Computed values

Compound & Symmetry & Case & Functional & Remark & Result & experiment \\
\hline
cubic MnAcO$_3$ & Pm$\bar{3}$m & - & r2SCAN & - & shear elastic modulus 98 GPa; E 249 GPa & - \\
trigonal YLa$_2$O$_3$ & P$\bar{3}$m1 & - & r²SCAN+rVV10 & - & V/N 15.8 Å^3/atom & - \\
rhombohedral ordered Hf$_{0.4}$Ti$_{0.6}$N & R$\bar{3}$m & - & r2SCAN & - & V/N 10.4 Å^3/atom & - \\
hexagonal U$_3$Si$_5$ & P$\bar{6}$2m & non-spin-polarized & r2SCAN & - & formation energy -0.21 eV per atom & U3Si5 (P6/mmm): formation enthalpy = -354.6 kJ/mol (298 K) \\
orthorhombic CrSI & Pmmn & - & r²SCAN+rVV10 & - & calculated monolayer E$_g$,dir − E$_g$ 0.11 eV; monolayer ionization potential 6.01 eV; vacuum-level shift from one side of a freestanding layer to the other 0.00 eV; calculated ΔE$_g$ (free-standing 1L − bulk) 0.21 eV; areal magnetization of an isolated monolayer 34.5 μB per nm² & - \\
Ca5(AsO4)3(OH) & P63 & - & a hybrid's calculation of manganese's light (HSE06 ΔSCF on r²SCAN+U's structure, scaled to measurement) & - & luminescence energy of divalent manganese 2.066 eV & - \\
Bi7IrAs8S24 & P1 & - & r²SCAN+rVV10 & - & magnetization M 0.00 μB/atom & - \\
orthorhombic Ni$_4$Y$_3$Ge$_4$ & Immm & - & r2SCAN & - & theoretical density 6.89 g/cc; decomposition energy (negative if stable) 8 meV per atom; cohesive energy 5.00 eV per atom; total DOS at the Fermi energy 0.62 per eV per atom & - \\
tetragonal SnPd$_7$Sm$_8$Sb$_{16}$ & I$\bar{4}$m2 & non-spin-polarized & r2SCAN & 4f levels left out & calculated E$_g$ 0.00 eV & - \\
cubic V$_5$Sr$_3$O$_{12}$ & Ia$\bar{3}$d & (110) facet & r²SCAN+U & with the H2O split & cation-site H$_2$O adsorption energy -2.53 eV & - \\
orthorhombic In$_2$Ba & Imma & (121) facet & r2SCAN & - & surface energy γ 0.61 J/m2 & - \\
Ca2Sb2O7 & Imma & (010) surface, against: GaN & band alignment (HSE06, as a correction to r²SCAN) & a learned potential puts a cut that couldn't be used 0.31 J/m² lower & HSE06 CBO vs. GaN 1.05 eV; HSE06 hole injection barrier from GaN -0.40 eV; minimum band offset relative to GaN (HSE06) -0.40 eV & - \\
orthorhombic Lu$_2$CaO$_4$ & Pnma & Cl at an interstitial site & r2SCAN & - & change in total magnetic moment of the cell on adding one Cl atom 1 μ_B & - \\
tetragonal Ga$_2$CuAsTe$_2$ & I$\bar{4}$m2 & - & r²SCAN+rVV10 & - & theoretical density 5.82 g/cc; decomposition energy (negative if stable) 17 meV per atom; cohesive energy 3.39 eV per atom & - \\
rhombohedral La$_2$TeI$_2$ & R$\bar{3}$m & - & r²SCAN+D4 & - & theoretical density 5.58 g/cc; decomposition energy (negative if stable) -8 meV per atom; total DOS at the Fermi energy 0.51 per eV per atom & - \\
rhombohedral HfIn$_2$Br$_6$ & R$\bar{3}$ & - & G₀W₀@r²SCAN & - & calculated electronic energy gap E$_g$ in the G0W0 approximation 4.41 eV & - \\
monoclinic Ba(IO$_3$)$_2$·H$_2$O & C2/c & - & HSE06 & - & calculated E$_g$ 5.16 eV & - \\
trigonal La$_2$KSe$_3$ & P$\bar{3}$m1 & - & r²SCAN+rVV10 & - & shear elastic modulus 26 GPa; E 66 GPa & - \\
CrNaSi$_2$O$_6$ pyroxene & - & - & r²SCAN+U & the magnetic order is undecided & magnetization M 0.30 μB/atom & - \\
tetragonal ordered Mg$_{0.4}$Cd$_{0.6}$Se & I$\bar{4}$m2 & - & r²SCAN+rVV10 & - & theoretical density 4.73 g/cc; decomposition energy (negative if stable) 10 meV per atom; cohesive energy 3.12 eV per atom & - \\
cubic CaSiO3 perovskite & Pm-3m & - & r2SCAN & - & self-trapped hole level depth 1.28 eV; E$_{ST}$(h⁺) 0.21 eV; depth of the self-trapped hole level on O 1.28 eV & - \\
GaAl4Sb5 & Imm2 & (010) surface & r2SCAN & on (010), C next to Al, H to Al and Sb & r2SCAN activation energy for dissociation of adsorbed CH$_4$ 1.53 eV; r²SCAN barrier height E$_b$ for dissociative chemisorption of gaseous CH$_4$ 1.447 eV; final-state energy for CH$_4$ dissociation onto adjacent sites (r2SCAN) 0.54 eV; E$_{TS}$(CH$_4$ dissociation, r²SCAN) 1.45 eV & - \\
KZnPO4 & P21 & - & r²SCAN+U, scaled to measurement & - & Mn²⁺ luminescence energy from r2SCAN+U 2.45 eV & - \\
tetragonal ZnBe$_4$Pd$_5$ & P4/mmm & - & r2SCAN & - & theoretical density 9.00 g/cc; decomposition energy (negative if stable) -3 meV per atom; cohesive energy 4.30 eV per atom; total DOS at the Fermi energy 0.21 per eV per atom & - \\
monoclinic HfMgNa$_2$O$_4$ & P2/m & - & r2SCAN & - & V/N 11.5 Å^3/atom & - \\
triclinic SiTe$_8$S$_7$O$_{32}$ & P1 & - & HSE06 & - & magnetization M 0.00 μB/atom & - \\
rhombohedral HfMn$_7$Li$_{16}$Te$_8$O$_{48}$ & R3 & - & r²SCAN+U & - & calculated E$_g$ 1.73 eV & - \\
YbO & Fm-3m & - & r2SCAN & - & bulk modulus K 132 GPa & bulk modulus = 130 GPa (give or take 10, by x-ray diffraction under pressure) \\
orthorhombic NiSmSi$_3$ & Cmmm & - & r2SCAN & - & bulk modulus K 125 GPa & - \\
trigonal Ca$_2$BaI$_6$ & P$\bar{3}$1m & - & r2SCAN & - & bulk modulus K 18 GPa & - \\
monoclinic MoY$_2$O$_6$ & - & - & r2SCAN & - & shear elastic modulus 57 GPa; E 149 GPa & - \\
hexagonal Ti$_3$Mg$_2$O$_8$ & P6$_3$mc & - & the study of doping limits (r²SCAN, against HSE06's band edges) & - & n-type pinning energy below the CBM 0.17 eV; E$_{pin}$(p-type) − E$_{VBM}$ 2.55 eV & - \\